First-principles data

monoclinic AgIr(SO4)2 (space group C2/m) was studied in HSE, where its calculated minimum vertical gap between the valence and conduction bands equals 3.64 eV.

MgTa2O6 (space group P42/mnm) was studied in HSE, where its calculated minimum vertical gap between the valence and conduction bands equals 4.48 eV and its calculated Eg (with SOC) equals 4.45 eV. As measured, it has a band gap of 4.28 eV (absorption edge in optical transmission).

In3AlO6 (space group Ia-3) was studied in HSE, where its calculated minimum vertical gap between the valence and conduction bands equals 3.28 eV, its calculated Eg (with SOC) equals 3.14 eV, its calculated density equals 6.54 g cm⁻³ and its decomposition energy (negative if stable) equals 71 meV/atom.

Within HSE, trigonal Zn2NCl (space group P-3m1) is found to have a calculated minimum vertical gap between the valence and conduction bands of 1.27 eV. Measurements on Zn2NCl (Pna21) find a band gap of 3.21 eV.